With revPBE+D3, we obtain for an antimony dopant on a sulfur site (SbS) in trigonal Ga₄TeSSe₂ in P3m1, #156 (1-in-4 replacement) (remark: doubtful: it includes the strain energy of another functional's geometry) a substitution energy of 1.69 eV.
With PBEsol, we obtain for tetragonal CoCu₂(001) in I4/mmm, #139 (5.5-Å-thick slab) a mean distance to the nearest neighbour of 2.449 Å, a distance between the film's outermost nuclei of 3.558 Å and a shortest distance between two atoms of 2.449 Å.
Calculations on a neutral missing silicon atom (VSi) (site 1 of 4) in tetragonal SnGeSi₁₄ in P4̄m2, #115 (32-atom supercell) with r2SCAN (remark: doubtful: the moment doesn't fit the electron count, so bands are partly filled on this k-mesh) yield a net spin moment of the cell of 0.999 μB and a largest spin moment on one atom of 0.198 μB.
Calculations on tetragonal MoGeSi(110) in I4mm, #107 (4.6-Å-thick slab) with r2SCAN yield a surface energy of 1.96 J/m².
Calculations on a nanosheet of rhombohedral Bi₂Te₃ in R3̄m, #166 (2 layers thick) with HSE06 yield a theoretical band gap of 0.88 eV. When Bi2Te3 (rhombohedral tetradymite, R-3m) is measured, the band gap is 0.14 eV (film, 10 layers, 300 K, ARPES).
Calculations on monoclinic RuNiGe₂ in P2₁, #4 with optB86b-vdW (remark: doubtful) yield a density of states within about 0.2 eV of the Fermi level of 0.194 states/eV per atom.
With HSE03, we obtain for a sheet of 1T-SnSe2 in P-3m1 (2 layers) an electron affinity of 5.24 eV. As measured, SnSe2 (P-3m1) has an electron affinity of 5.18 eV (n-type).
With PBE, we obtain for a fluorine dopant on an oxygen site (FO) in orthorhombic ZrO₂ in Ccce, #68 (doped at 1 in 16, biaxially strained by -3.6% in the (110) plane) a substitution energy of 1.57 eV.